Simulation summary

At the HSE06 level, Zr2I3Br (Cm, #8) shows a calculated energy gap of 0.65 eV. According to r2SCAN+rVV10, MnTi2O4F3 (Pmmm, #47) has a calculated energy gap of 0.00 eV. According to DD-RSH-CAM, lithium tetrahydroborate phase III has a calculated energy gap of 8.99 eV. At the PBE level, SrAlBO4 (P63) shows a calculated energy gap of 4.29 eV. According to DD-r2SCANH with spin-orbit coupling, strontium hydroxyfluoride (Pnma, #62) has a calculated energy gap of 9.83 eV. At the HSE06 level, NaAl(CO3)2 (R32, #155) shows a calculated energy gap of 6.11 eV. At the r2SCAN+rVV10 level, tetragonal cobalt manganite shows a calculated energy gap of 0.00 eV. According to HSE06, Li2MgCdSb2 (P-4m2) has a calculated energy gap of 1.59 eV. At the r2SCANh level, strontium yttrium tantalate (R-3, #148) shows a calculated energy gap of 5.27 eV. In experiments on Sr2YTaO6 (P21/c), the optical gap is 4.7 eV (at room temperature, from the onset of optical absorption). At the r2SCAN+U+rVV10 level, cobalt orthotitanate (R3m, #160) shows a calculated energy gap of 1.98 eV. At the r2SCAN level, Al3PSe3 (Amm2, #38) shows a calculated energy gap of 1.46 eV. At the HSEsol level, CsZnAs (P6_3/mmc, #194) shows a calculated energy gap of 1.08 eV. At the HSE06 level, Tl2SrTe4 (Cccm, #66) shows a calculated energy gap of 0.49 eV. According to r2SCAN+rVV10, Na3TlAg2O6 (C2/m) has a calculated energy gap of 0.86 eV. According to HSE06, LiAlTe2 (P3m1) has a calculated energy gap of 1.24 eV. At the r2SCAN level, lanthanum oxytelluride (I4/mmm, #139) (nonmagnetic calculation) shows a calculated energy gap of 2.46 eV.